{"compound": "Ga8Te4Se3S", "space_group": "P3m1", "method": "HSE06@PBE", "computed band gap [eV]": 0.8}
{"compound": "ScY2AlO6", "space_group": "R3, No. 146", "system": "at the lattice parameters of ScIn2AlO6", "method": "LDA", "computed band gap [eV]": 4.6}
{"compound": "cubic perovskite KNbO3", "method": "HSE06+D3(BJ)", "computed band gap [eV]": 2.8}
{"compound": "Lu2YSc3O9", "space_group": "P3m1, No. 156", "system": "at the lattice parameters of La2YSc3O9", "method": "PBEsol", "computed band gap [eV]": 3.1}
{"compound": "w-BN", "method": "PBE", "computed band gap [eV]": 5.2, "experiment": "BN (h-BN, P63/mmc): band gap 6.1 eV"}
{"compound": "In2B2N3P", "space_group": "Pmm2, No. 25", "system": "2 GPa", "method": "HSE06@PBE", "computed band gap [eV]": 1.4}
{"compound": "MgCdZn2O4", "space_group": "Amm2, No. 38", "method": "PBE0@PBE", "computed band gap [eV]": 3.0}
{"compound": "Pb2TaSnO6", "space_group": "P4/mmm, No. 123", "system": "at the lattice parameters of Ca2TaSnO6", "method": "r2SCAN", "computed band gap [eV]": 0.0}
{"compound": "Cd4Pb2S5Te", "space_group": "P3m1, No. 156", "method": "revPBE", "computed band gap [eV]": 1.0}
{"compound": "alumotantite (AlTaO4)", "system": "(010)-plane biaxial strain: +1%", "method": "HSE06@PBE", "computed band gap [eV]": 5.2}
{"compound": "wurtzite GaN", "system": "(0001)-plane biaxial strain: +1%", "method": "GLLB-SC", "computed band gap [eV]": 2.8, "experiment": "unstrained GaN (P63mc): band gap 3.4 eV (bulk)"}
{"compound": "MgZn3O4", "space_group": "Amm2, No. 38", "method": "GW (G0W0@PBE)", "computed band gap [eV]": 2.6, "experiment": "Mg0.25Zn0.75O (alloy, wurtzite, P63mc): band gap 3.8 eV (film, 300 K, optical absorption)"}
{"compound": "NbSSe", "space_group": "P-3m1, No. 164", "system": "P-3m1-ordered, unlike-pair fraction 10%", "method": "GFN1-xTB (tight binding)", "computed band gap [eV]": 0.0}
{"compound": "GeSiO4", "space_group": "Cmmm, No. 65", "method": "TASK", "computed band gap [eV]": 4.8}
{"compound": "W5Mo2N7", "space_group": "P-6m2, No. 187", "system": "uniaxial strain ∥ [0001]: +2%", "method": "PBEsol", "computed band gap [eV]": 0.0}
{"compound": "Ti2Ta3Nb3C4", "space_group": "P3m1", "system": "-1.5% uniaxial strain along [0001]", "method": "optB88-vdW", "computed band gap [eV]": 0.0}
{"compound": "ZnNiPCl", "space_group": "I-4m2, No. 119", "method": "RPBE", "computed band gap [eV]": 0.0}
{"compound": "In3PAsSb", "space_group": "Imm2", "system": "-0.75% biaxial strain in the (001) plane", "method": "PBEsol+D3", "computed band gap [eV]": 0.0}
{"compound": "Bi4Se3Te3", "space_group": "Pm", "system": "+1.5% biaxial strain in the (001) plane", "method": "HSE06", "remark": "doubtful: the k-points may have missed a band edge, or a crossing of bands", "computed band gap [eV]": 1.1}
{"compound": "GaAlN2", "space_group": "P3m1", "system": "on the lattice of InAlN2", "method": "GW (G0W0@PBE)", "computed band gap [eV]": 2.3}
{"compound": "Sc3In2Al3N8", "space_group": "C2/m, No. 12", "system": "C2/m-ordered, unlike-pair fraction 33%", "method": "HSEsol", "computed band gap [eV]": 2.3}
{"compound": "BaAl2ZrO6", "space_group": "P4/mmm, No. 123", "method": "HSE06@PBE", "computed band gap [eV]": 3.6}
{"compound": "RbFeF4", "space_group": "P4/mmm", "method": "SCAN", "computed band gap [eV]": 2.4}
{"compound": "MgCdZn4O6", "space_group": "R3, No. 146", "method": "HSE06@PBE", "computed band gap [eV]": 2.7}